Simulation summary

Q: What does an optimally tuned hybrid with spin-orbit coupling give for ZnMg2TeO6 (R3, #146)?
A: The theoretical band gap is 5.34 eV.

Q: What does HSE06 give for PbGe3Se4 (Pm, #6)?
A: The theoretical band gap is 1.12 eV.

Task: estimate the r2SCAN+rVV10 result for Au2BaGeS4 (I222, #23).
Answer: theoretical band gap 1.00 eV

Task: estimate the HSE06 result for TlCuHfSe3 (Cmcm).
Answer: theoretical band gap 1.26 eV

Task: estimate the HSE06 result for InLuS2 (R-3m, #166).
Answer: theoretical band gap 1.25 eV

Q: What does HSE06 give for CrNaTe2 (P-3m1, #164)?
A: The theoretical band gap is 0.83 eV.

Measurements on ScCuSrS3 (Cmcm) find a band gap of 2.24 eV (powder, diffuse reflectance).
Q: What does HSE06 give for ScCuSrS3 (Cmcm, #63)?
A: The theoretical band gap is 1.89 eV.

Task: estimate the r2SCAN result for AlPS4 (P-42c).
Answer: theoretical band gap 3.19 eV

Task: estimate the HSE06 result for potassium dichloroargentate (KAgCl2) (P4/mmm, #123).
Answer: theoretical band gap 1.55 eV

Task: estimate the HSE06 result for Al2HgS4 (Fd-3m, #227).
Answer: theoretical band gap 2.37 eV

Task: estimate the DD-r2SCANH with spin-orbit coupling result for MgAg2I4 (I-42m, #121).
Answer: theoretical band gap 4.08 eV

Q: What does r2SCAN+rVV10 give for Cu2La3Si4 (P-62m, #189)?
A: The theoretical band gap is 0.00 eV.

Q: What does LDA give for Pt3CuAl8 (R-3m)?
A: The theoretical band gap is 0.00 eV.

Task: estimate the G0W0 with spin-orbit coupling result for Cs2TlSbI6 (C2/m).
Answer: theoretical band gap 1.57 eV

Q: What does r2SCAN+rVV10 give for LaNaOS (P4/nmm, #129)?
A: The theoretical band gap is 3.66 eV.

Task: estimate the DD-r2SCANH with spin-orbit coupling result for ZnSr2P2 (Pmmn, #59).
Answer: theoretical band gap 1.28 eV

Q: What does HSE06 give for PtCaO3 (Cmcm, #63)?
A: The theoretical band gap is 3.17 eV.

Q: What does HSE06 give for Li2BeC2N4 (P42/mcm, #132)?
A: The theoretical band gap is 5.30 eV.

Task: estimate the HSE06 result for Ga2SrGeO6 (C2/m, #12).
Answer: theoretical band gap 5.24 eV

Task: estimate the r2SCAN+rVV10 result for NaKCs (P4/nmm, #129).
Answer: theoretical band gap 0.00 eV

Task: estimate the HSE06+D3 result for GaNH2F2 (C2221, #20).
Answer: theoretical band gap 5.79 eV

Task: estimate the DD-r2SCANH with spin-orbit coupling result for RbSrBiO3 (P3).
Answer: theoretical band gap 5.20 eV

Task: estimate the HSE06 result for CaSiH6 (R-3m, #166).
Answer: theoretical band gap 2.63 eV

Q: What does HSE06 give for AlBiTeO6 (Pna21, #33)?
A: The theoretical band gap is 4.59 eV.